Simulation summary

r2SCAN meta-GGA run on Pb₃GeSn₂(010) slab (space group Imm2), 7.0 Å film finished: work function = 4.65 eV
DFT (PBE) run on hcp strontium(10-10) slab, 14.5 Å film finished: work function = 2.53 eV [experiment: Sr (phase not stated): work function 2.59 eV (polycrystal, not well substantiated, thermionic)]
rev-vdW-DF2 run on tungsten (W) (space group Im-3m), (110) face, 8.9 Å film finished: work function = 5.09 eV [experiment: work function 5.25 eV (bcc, (110) face, thermionic emission)]
DFT-LDA run on TiSi₃C₄(11-20) slab (space group P3m1), 4.7 Å film finished: work function = 4.88 eV
DFT (PBEsol) run on Zr₂NbCN₂(010) slab (space group Imm2), 6.8 Å film finished: work function = 2.87 eV
DFT-LDA run on titanium niobium carbide TiNbC₂ (space group R-3m), (10-10) face, 5.4 Å film finished: work function = 3.99 eV
DFT (PBE) run on intermetallic Ta₂W(110) slab (space group P4/mmm), 6.9 Å film finished: work function = 4.74 eV
DFT (PBEsol) run on SnSi₂CGe₂(100) slab (space group I-4m2), 5.5 Å film finished: work function = 4.88 eV
DFT (PBEsol) run on Ni₂GeSi(010) slab (space group P2₁/m), 5.1 Å film finished: work function = 4.59 eV
DFT (PBE) run on NiAs-type chromium antimonide(11-20) slab, 7.9 Å film finished: work function = 4.39 eV
DFT (PBEsol) run on magnesium cadmium oxide MgCd₂O₃ (space group P-3m1), (10-10) face, 8.4 Å film finished: work function = 5.00 eV
WC run on copper (Cu), (001) film, about 14 Å thick, with Pd for the outermost Cu finished: work function = 5.25 eV